WMoN2 [P3m1] by PET-OMAD-S (machine-learned potential) => elastic modulus C44 62.15 GPa
Ga2BSb3 [P3m1] by PET-MAD-S 1.6 (machine-learned potential) => bulk modulus B 61 GPa
tetragonal ZrTi3O8 [P-4m2], -2.4% biaxial strain in the (001) plane by GFN1-xTB (tight binding) => calculated lowest direct band-gap energy E_dir 1.738 eV
tetragonal BAl2Sb3 [I-4m2] by PBEsol (remark: doubtful: the gap is so narrow that the bands may be crossed or inverted) => calculated energy band gap 0.1 eV
AlB5P6 [Cm] by HSE06@PBE => calculated energy band gap 1.7 eV
orthorhombic NbWO4 [Cmmm], +0.8% biaxial strain in the (001) plane by AM05 => mean atomic volume 11 Å³ per atom
tetragonal CsAgO [I4/mmm], +2% biaxial strain in the (001) plane by PBE => mean atomic volume 29 Å³ per atom; vs experiment: unstrained CsAgO (I4/mmm): volume 26.96 Å³/atom (diffraction)
trigonal Sb2O3 [P-3m1] by revTPSS (remark: doubtful: the gap is so narrow that the bands may be inverted) => directionally averaged hole effective mass (harmonic mean) 0.783 m₀
tetragonal Hf2ZrTiO8 [P-42m] by LDA (remark: doubtful: it includes the strain energy of another functional's geometry) => heat of formation -3.8 eV per atom
orthorhombic WMoSe4 [Pmma], +3% biaxial strain in the (100) plane by PBE+D3(BJ) => static relative permittivity 14
hexagonal HCdOCl [P63mc] by PBE0@PBE => calculated energy band gap 4.6 eV
rhombohedral MgZn4S5 [R3m], -3.6% uniaxial strain along [11-20], other dimensions held by CHGNet 0.3.0 (machine-learned potential) => E_strain 7.838 meV atom⁻¹, σ (uniaxial, tension positive) -3.387 GPa